formula & space group & system & theory & remark & volume [Å³/atom] & experimental value \\
\hline
Cd4Se3S & Pm-3m & +1% biaxial strain in the (001) plane & PET-OMAD-S (machine-learned potential) & - & 22 & - \\
cubic La$_{2}$RuMnO$_{6}$ & Fm-3m, #225 & - & DFT (LDA) & - & 11 & - \\
MgAl2S4 & Fd-3m & - & DFT (PBE) & - & 19 & MgAl2S4 (Pnma): volume 19.10 Å³/atom (diffraction) \\
orthorhombic Ti$_{2}$VWSi$_{8}$ & C222, #21 & -3% biaxial strain parallel to (001) & DFT (PBE) & - & 13 & - \\
GaP & R-3m & - & GFN1-xTB (tight binding) & - & 24 & GaP (F-43m): volume 20.24 Å³/atom (diffraction) \\
orthorhombic PbGe$_{7}$ & Pmm2, #25 & - & DFT (PBE) & - & 26 & - \\
tetragonal ordered Mg$_{0.25}$Zn$_{0.75}$O & I-42m, #121 & - & PET-OMat-S (machine-learned potential) & - & 12 & - \\
cubic molybdic oxide & - & - & DFT (LDA) & - & 13 & MoO3 (Pnma): volume 12.68 Å³/atom (diffraction) \\
orthorhombic Nb$_{3}$WO$_{8}$ & Cmmm, #65 & - & DFT (PBEsol) & - & 11 & - \\
orthorhombic WCr$_{2}$B$_{3}$ & Amm2, #38 & +2% biaxial strain parallel to (001) & DFT (PBEsol) & - & 9 & - \\
orthorhombic YSc$_{2}$In$_{2}$N$_{5}$ & Imm2, #44 & +0.8% biaxial strain parallel to (001) & PET-MAD-S 1.6 (machine-learned potential) & - & 13 & - \\
cubic ordered Sc$_{0.25}$In$_{0.75}$N & Pm-3m, #221 & -1.5% biaxial strain parallel to (001) & DFT (PBEsol) & - & 12 & - \\
rhombohedral Fe$_{6}$TeSe$_{5}$ & R3, #146 & - & DFT (PBE) & - & 18 & - \\
ScAgSe2 & P212121 & - & PET-OMat-S+D3(BJ) (machine-learned potential) & - & 21 & - \\
orthorhombic Hf$_{2}$CSi & Pmmn, #59 & 3 GPa & AM05 & - & 15 & - \\
hexagonal SiSbAsO$_{7}$ & P6$_{3}$, #173 & 5 GPa & DFT (PBE) & - & 13 & - \\
hexagonal Dy$_{2}$Ti$_{3}$Ni$_{9}$As$_{7}$ & P-6, #174 & - & DFT (PBE) & - & 14 & - \\
WVSi4 & P4/mmm & - & DFT (PBEsol) & - & 13 & - \\
AgInAsCl & I212121 & +1% biaxial strain in the (001) plane & PET-OMat-S (machine-learned potential) & - & 30 & - \\
cubic calcium titanium trioxide & Pm-3m, #221 & 6 GPa & rigid-ion Morse (force field) & - & 11 & CaTiO3 (Pnma) at ambient pressure: volume 11.17 Å³/atom (298 K, diffraction) \\
orthorhombic ordered TiSi$_{0.5}$Ge$_{0.5}$ & Pmmm, #47 & under uniaxial strain of -2% in the [001] direction & DFT (PBEsol) & - & 15 & - \\
Mg3 S1 Se1 Te1 & No. 44 & - & DFT (PBE) & - & 28 & - \\
NiAs-type aluminium arsenide & - & - & GFN1-xTB (tight binding) & doubtful: it relaxed to a cell whose proportions differ from the given one's by over 8% & 17 & AlAs (F-43m): volume 22.67 Å³/atom (diffraction) \\
cubic TiNi$_{2}$Au & Fm-3m, #225 & - & PET-OMat-S (machine-learned potential) & - & 14 & - \\